Computed values

YAu₂Ge₂ [I4/mmm], pressure: 3 GPa by DFT (r2SCAN) -> D(E) averaged from about 0.2 eV below to about 0.2 eV above E_F 0.230 states/eV per atom
InGa₂Te₂Se [Cm], ε_biax = -1.5% in the (001) plane by rVV10 -> calculated bandgap energy 0.4 eV
CaIn₂As₂ [R3̄m] by GW (G₀W₀@r2SCAN) -> calculated bandgap energy 0.5 eV
Pb₃Ge₅ [Amm2], ε_biax = +2.25% in the (010) plane by DFT (LDA) (remark: without LO-TO splitting) -> highest Γ-point phonon frequency 234 cm⁻¹
Sc₂HfPd [P4/mmm], using the Sc₂HfCu cell parameters by DFT (r2SCAN) -> mean nearest-neighbour distance 2.912 Å, average Pd-site bond length (12 nearest neighbors) 2.940 Å
BaMgGa [P4/nmm] by MACE-MPA-0 (machine-learned potential) -> elastic tensor component C44 16.57 GPa, VRH Poisson's ratio 0.261, polycrystalline longitudinal elastic wave velocity v_l 3.239 km s⁻¹, aggregate shear-wave velocity V_S 1.842 km s⁻¹, θ_D from the mean sound velocity 192.7 K
K2HfCl2I4 [C2/m] by hybrid DFT (HSE06) -> calculated smallest valence-to-conduction band gap at the same k-point 3.025 eV
BaAgGe₃ [I4mm] by DFT (LDA) -> D(E) averaged from about 0.2 eV below to about 0.2 eV above E_F 0.230 states/eV per atom
Y₆Al₂C [Fm3̄m], using the Y₆Al₂O cell parameters by DFT (PBEsol) -> D(E) averaged from about 0.2 eV below to about 0.2 eV above E_F 0.646 states/eV per atom
ZrSiSb₂ [Amm2] by MS-PBEl (remark: doubtful) -> D(E) averaged from about 0.2 eV below to about 0.2 eV above E_F 0.115 states/eV per atom
Be₅Sc [P6/mmm] by DFT (r2SCAN) -> formation energy -0.2 eV per atom
ScZrN [P6̄m2], +1.5% (112̄0) biaxial strain, out-of-plane dimension fixed by hybrid DFT (HSE06) -> D(E) averaged from about 0.2 eV below to about 0.2 eV above E_F 0.229 states/eV per atom, total energy per atom referenced to zero strain 6.627 meV/atom, mean in-plane stress σ_∥ (positive = tensile) 4.343 GPa
In₄Sn₃Pb [C222] by MACE-MPA-0 (machine-learned potential) -> aggregate shear-wave velocity V_S 0.848 km s⁻¹, θ_D from the mean sound velocity 94.30 K
Sr₂NbO₄ [I4/mmm] by DFT (r2SCAN) -> D(E) averaged from about 0.2 eV below to about 0.2 eV above E_F 0.418 states/eV per atom
CaFe2O4-type strontium indate, ε_biax = -1% in the (010) plane by DFT (PBEsol) -> mean atomic volume 13 Å³/atom [lab value: unstrained SrIn2O4 (Pnma): volume 13.10 Å³/atom (diffraction)]
Rb₂TlI₃ [Immm], ε_biax = -0.75% in the (001) plane by DFT (LDA) (remark: without LO-TO splitting) -> highest Γ-point phonon frequency 107 cm⁻¹
Mg₆TeS₅ [Cm] by B1WC -> calculated bandgap energy 3.4 eV
Y₃As₂Bi [P3̄m1] by hybrid DFT (HSE06) -> formation energy -1.6 eV per atom
SrScInO₄ [Cmc2₁] by DFT (PBEsol) -> mean atomic volume 13 Å³/atom
MnNi₂SnN [P4/mmm] by DFT (LDA) -> D(E) averaged from about 0.4 eV below to about 0.4 eV above E_F 0.616 states/eV per atom, spin polarization near the Fermi level 31.72 %, maximum local spin moment 2.226 μ_B
Sc₃CuO₆ [P1̄] by SevenNet-l3i5+D3(BJ) (machine-learned potential) (remark: without LO-TO splitting) -> highest Γ-point phonon frequency 640 cm⁻¹
Ta3Pd2 [I4/mmm], +2% biaxial strain in the (001) plane, other dimensions held by DFT (r2SCAN) -> D(E) averaged from about 0.2 eV below to about 0.2 eV above E_F 0.703 states/eV per atom, total energy per atom referenced to zero strain 19.06 meV/atom, mean in-plane stress σ_∥ (positive = tensile) 8.723 GPa
InAl3Sb4 [I-42m] by DFT (r2SCAN) -> mean atomic volume 31 Å³/atom
TaPt₂ [Cmcm], uniaxial [100] strain of +1.5%, laterally clamped by DFT (PBEsol) -> D(E) averaged from about 0.2 eV below to about 0.2 eV above E_F 0.445 states/eV per atom, total energy per atom referenced to zero strain 5.219 meV/atom, uniaxial stress (tension positive) 6.813 GPa